First-principles data

## InCuSe2 (P2/m, #10)
r2SCAN+rVV10 results
shear modulus G: 17 GPa
modulus of elasticity: 45 GPa
expt.: InCuSe2 (I-42d): shear modulus = 21.81 GPa (polycrystal, 295 K, from pulse-echo speeds of sound); InCuSe2 (chalcopyrite, I-42d): Young's modulus = 68.8 GPa (ultrasound)

## PtNi (P-3m1, #164)
r²SCAN results
shear modulus G: 96 GPa
modulus of elasticity: 251 GPa

## MgCu14O16 (P-1, #2)
r2SCAN+U+rVV10 results
shear modulus G: 43 GPa
modulus of elasticity: 116 GPa

## NiB (P42/nmc)
r²SCAN results
shear modulus G: 117 GPa
modulus of elasticity: 308 GPa

## CrSi2O7 (C2, #5)
r²SCAN results
shear modulus G: 14 GPa
modulus of elasticity: 34 GPa

## δ′-Ti2N
GGA-PBEsol results
shear modulus G: 115 GPa
modulus of elasticity: 288 GPa

## SrB4O7 (Pmn21, #31)
r²SCAN results
shear modulus G: 131 GPa
modulus of elasticity: 310 GPa

## AlW2B2 (P4/mbm, #127)
r²SCAN results
shear modulus G: 174 GPa
modulus of elasticity: 439 GPa

## CaBeF4 (I41/amd)
r²SCAN results
shear modulus G: 31 GPa
modulus of elasticity: 82 GPa

## Ga2Mg2Se5 (P-3m1, #164)
r2SCAN+rVV10 results
shear modulus G: 23 GPa
modulus of elasticity: 57 GPa

## Zn8CuNi9RbTe2 (I-4m2, #119)
r²SCAN results
shear modulus G: 36 GPa
modulus of elasticity: 92 GPa

## CsC8 (P6/mmm, #191)
r2SCAN+rVV10 results
shear modulus G: 69 GPa
modulus of elasticity: 171 GPa

## Zn6Mg7TlTe7Se7 (R3, #146)
r²SCAN results
shear modulus G: 17 GPa
modulus of elasticity: 45 GPa

## ordered Hf0.5Zr0.5O2 (P212121, #19)
r²SCAN results
shear modulus G: 118 GPa
modulus of elasticity: 302 GPa

## ScSeS (P21/c)
r²SCAN results
shear modulus G: 41 GPa
modulus of elasticity: 104 GPa

## NiCu7Al6 (R-3m)
r²SCAN results
shear modulus G: 58 GPa
modulus of elasticity: 153 GPa

## Na7GdBe8GaO32As7 (C2, #5)
r²SCAN results
shear modulus G: 39 GPa
modulus of elasticity: 99 GPa

## RuPrGe (P4/nmm, #129)
r²SCAN results
shear modulus G: 43 GPa
modulus of elasticity: 111 GPa

## Ti12Mo4N15 (I4/mmm)
r²SCAN results
shear modulus G: 187 GPa
modulus of elasticity: 466 GPa

## VO5BH2 (P-1, #2)
r2SCAN+U+rVV10 results
shear modulus G: 32 GPa
modulus of elasticity: 76 GPa

## HfAg2Cl6 (P-31m, #162)
r2SCAN+rVV10 results
shear modulus G: 9 GPa
modulus of elasticity: 26 GPa

## TcW8Si (P4mm, #99)
r²SCAN results
shear modulus G: 133 GPa
modulus of elasticity: 350 GPa

## Hf2NaN3 (Fddd, #70)
r²SCAN results
shear modulus G: 145 GPa
modulus of elasticity: 344 GPa

## Al6Fe5Mn (Cmmm, #65)
r²SCAN results
shear modulus G: 70 GPa
modulus of elasticity: 178 GPa